Calculated properties

At the r²SCAN level, V₂Ta₂GeSi₇ (space group Imm2, no. 44) shows a theoretical density of 7.317 g/cm3, an average nearest-neighbour interatomic distance of 2.624 angstrom, an a-axis lattice constant of 4.555 angstrom, a lattice parameter b of 4.558 angstrom, a lattice parameter c of 16.03 angstrom and a mean V-site bond distance (CN = 10) of 2.643 angstrom.
According to r²SCAN+D3(BJ), SnTiS₂Se₂ (space group P3m1, no. 156) has a theoretical density of 4.742 g/cm3, an average nearest-neighbour interatomic distance of 2.542 angstrom, an a-axis lattice constant of 3.621 angstrom, a lattice parameter c of 11.98 angstrom and a mean Ti-site bond distance (CN = 6) of 2.517 angstrom.
At the r²SCAN level, Ru₂SrBaO₆ (space group P4/mmm, no. 123) shows a theoretical density of 6.886 g/cm3, an average nearest-neighbour interatomic distance of 2.145 angstrom, an a-axis lattice constant of 3.981 angstrom, a lattice parameter c of 7.960 angstrom and a mean Ru-site bond distance (CN = 6) of 1.991 angstrom.
At the PBEsol level, AlNiCuTi (space group P4mm, no. 99) shows a theoretical density of 6.337 g/cm3, an average nearest-neighbour interatomic distance of 2.519 angstrom, an a-axis lattice constant of 2.874 angstrom, a lattice parameter c of 6.254 angstrom and a mean Cu-site bond distance (CN = 8) of 2.606 angstrom.
At the PBEsol level, NbZrN₂ (space group P4/mmm, no. 123) shows a theoretical density of 7.924 g/cm3, an average nearest-neighbour interatomic distance of 2.231 angstrom, an a-axis lattice constant of 3.157 angstrom, a lattice parameter c of 4.462 angstrom and a mean Zr-site bond distance (CN = 6) of 2.232 angstrom.
According to PBE, PbSe (space group F-43m) has a theoretical density of 5.784 g/cm3, an average nearest-neighbour interatomic distance of 2.988 angstrom, an a-axis lattice constant of 6.901 angstrom and a mean Pb-site bond distance (CN = 4) of 2.988 angstrom. Experimentally, PbSe (Fm-3m) has a density of 8.1 g/cm³ (300 K).
At the PBE level, rock-salt yttrium nitride (space group Fm3̄m, no. 225) shows a theoretical density of 5.792 g/cm3, an average nearest-neighbour interatomic distance of 2.453 angstrom, an a-axis lattice constant of 4.905 angstrom and a mean Y-site bond distance (CN = 6) of 2.453 angstrom. In the lab, it shows a density of 5.9 g/cm³ and a = 4.894 Å (powder).
According to PBE, zinc-blende CdTe (space group F-43m) has a theoretical density of 5.474 g/cm3, an average nearest-neighbour interatomic distance of 2.870 angstrom, an a-axis lattice constant of 6.629 angstrom and a mean Cd-site bond distance (CN = 4) of 2.870 angstrom. As measured, it has a density of 5.85 g/cm³ (cubic) and a = 6.48 Å (zincblende, 300 K).
At the rev-vdW-DF2 level, Au2WS4 (space group P222) shows a theoretical density of 7.135 g/cm3 and an average nearest-neighbour interatomic distance of 2.344 angstrom.
According to PBE, BaH2 (space group Pnma) has a theoretical density of 4.173 g/cm3, an average nearest-neighbour interatomic distance of 2.664 angstrom, an a-axis lattice constant of 6.814 angstrom, a lattice parameter b of 4.154 angstrom, a lattice parameter c of 7.837 angstrom and a H-site bond distance averaged over the first neighbor shell of 2.724 angstrom. When it is measured, the density is 4.16 g/cm³ and a = 6.782, b = 4.16, c = 7.843 Å (orthorhombic cotunnite-type, 298 K, Pnma setting, neutron powder diffraction, on the paper's own axes).
At the PBE level, Ag2GaAlTe4 (space group I-4) shows a theoretical density of 5.438 g/cm3, an average nearest-neighbour interatomic distance of 2.698 angstrom, an a-axis lattice constant of 6.396 angstrom, a lattice parameter c of 12.28 angstrom and a mean Ag-site bond distance (CN = 4) of 2.800 angstrom.
At the PBEsol level, Nb₂Ta₂ZrN₅ (space group I4/mmm, no. 139) shows a theoretical density of 10.92 g/cm3, an average nearest-neighbour interatomic distance of 2.187 angstrom, an a-axis lattice constant of 3.111 angstrom, a lattice parameter c of 22.27 angstrom and a mean Zr-site bond distance (CN = 6) of 2.194 angstrom.